Calculated properties

SnPb₃S₃Se in R3m, rhombohedral; HSE06; a-axis length 4.229 angstrom; c 41.45 angstrom; density 7.105 g/cc; mean nearest-neighbour distance 2.954 angstrom
ZrIrCu in Cmcm, at 15 GPa; r2SCAN; a-axis length 4.104 angstrom; b 8.945 angstrom; c 4.989 angstrom; density 12.58 g/cc; mean nearest-neighbour distance 2.573 angstrom; shortest Zr nearest-neighbour distance 2.667 angstrom
W₂Ta₃ in R-3m, rhombohedral; vdW-DF3-opt2; volume 17 Å3/atom
copper monoiodide (CuI) in Cmme, orthorhombic; r2SCAN+D3(BJ) (remark: without LO-TO splitting); highest-frequency Γ mode without LO–TO splitting 244 cm⁻¹; vs measured: CuI (F-43m): highest zone-centre phonon 133 cm⁻¹ (single crystal, 80 K, Raman)
Hf2ZrVN4 in Pmm2, on the lattice of Hf2ZrTaN4; PBEsol+DMFT; largest paramagnetic-state d-shell local moment at long times 0.589 μB; maximum short-time (τ = 0) d-shell moment 1.823 μB; quasiparticle mass renormalisation 1.404
IrInS in Pmn21; r2SCAN (remark: without LO-TO splitting); highest-frequency Γ mode without LO–TO splitting 401 cm⁻¹
tantalum diantimonide (TaSb₂) in P4/nmm, tetragonal, on the lattice of HfSb2; MS1; D(E) averaged from about 0.2 eV below to about 0.2 eV above EF 0.569 states/eV per atom
CaH2 in P42/mnm; PBEsol+D3; total energy with respect to the Pnma structure 186.8 meV/atom
AuCrS2 in R-3m, +1% biaxial strain in the (10-10) plane; r2SCAN; net magnetic moment μ 0.0 Bohr magnetons per atom
Ir₂RhSc in P4/mmm, tetragonal; LDA; formation energy -0.6 eV/atom
PdCoNb₄Ti₆ in I4/mmm, tetragonal; MACE-MPA-0 (machine-learned potential); lowest q = 0 optical phonon frequency ν_opt (minus sign if imaginary) 70.52 cm⁻¹
Sn2Sc2Te5 in P-3m1; rVV10; modulus of rigidity (Hill average) 17.49 GPa; Young's modulus (Voigt–Reuss–Hill average) 44.82 GPa; second-order elastic constant C11 64.68 GPa; second-order elastic constant C12 20.96 GPa; second-order elastic constant C13 21.69 GPa
rhombohedral double perovskite NiMnLa₂O₆; PBEsol; lowest q = 0 optical phonon frequency ν_opt (minus sign if imaginary) 49.69 cm⁻¹
Mo₃N in P-6m2, hexagonal; PBEsol+DMFT; largest paramagnetic-state d-shell local moment at long times 0.220 μB; maximum short-time (τ = 0) d-shell moment 1.803 μB; quasiparticle mass renormalisation 1.167
Ni₅Re in P-62m, hexagonal; PET-OMat-S (machine-learned potential) (remark: without LO-TO splitting); highest-frequency Γ mode without LO–TO splitting 287 cm⁻¹
Ir₂LaBaGe₆ in Amm2, orthorhombic, on the lattice of BaSrIr2Ge6; PBEsol; mean nearest-neighbour distance 2.609 angstrom; mean bond length between the La site and its 17 nearest neighbours 3.394 angstrom